formula & symmetry & system & theory & remark & result & expt. \\
\hline
CaSrTi2O6 & P4mm & - & PBE+U & doubtful & calculated minimum vertical band gap 2.454 eV & - \\
AsNbO₄ & Cmmm, No. 65 & - & GGA-PBEsol & - & calculated E_gap 0.3 eV & - \\
HgSeTe₂Zn₂ & P3m1, No. 156 & - & PET-OMAD-S (machine-learned potential) & - & bulk modulus K 49 GPa & - \\
Al₂GaN₃ & Cm, No. 8 & -1.2% uniaxial strain along [100] & GLLB-SC & - & calculated E_gap 5.0 eV & Al2GaN3 (alloy, P63mc): band gap 4.87 eV (film, optical transmittance and reflectance) \\
4H-carborundum & - & -0.5% uniaxial strain along [0001] & r²SCAN & - & volume per atom 10 Å³ per atom & unstrained SiC (R3m): volume 10.34 Å³/atom (diffraction) \\
W6CdPbSe6 & P-6 & - & PET-OMat-S (machine-learned potential) & - & Hill shear modulus 19.79 GPa; Hill-averaged Young's modulus 51.47 GPa; elastic modulus C11 42.15 GPa; elastic modulus C12 19.71 GPa; elastic modulus C13 32.89 GPa; elastic modulus C33 239.9 GPa & - \\
AsMg₂Te₂ & P6₃/mmc, No. 194 & - & optB88-vdW & doubtful: it includes the strain energy of another functional's geometry & formation energy per atom -0.3 eV per atom & - \\
W5Mo2 & Fmmm & +1.5% biaxial strain in the (001) plane & EAM (force field) & - & strain energy per atom 11.26 meV per atom; ⟨σ∥⟩ (tension positive) 7.367 GPa & - \\